[PBE0@PBE] BaGa2As2 (space group No. 14): calculated band gap E_g = 2.28 eV
[PBE0@PBE] vacancy-ordered double perovskite Rb2SnBr6 (space group No. 225), (111)-oriented surface, 6.1 Å thick film: calculated band gap E_g = 3.61 eV
[TPSS] ordered Ge0.5Sn0.5O2 (space group No. 65): calculated band gap E_g = 1.24 eV
[DFT (LDA)] Si: calculated band gap E_g = 0.48 eV; vs lab value: band gap = 1.1 eV (diamond cubic)